Calculated properties

crystal, space group, theory, volume [Å³/atom], observed
SrCaSn, Pnma, DFT-PBEsol, 33.8, volume = 35.12 Å³/atom (diffraction)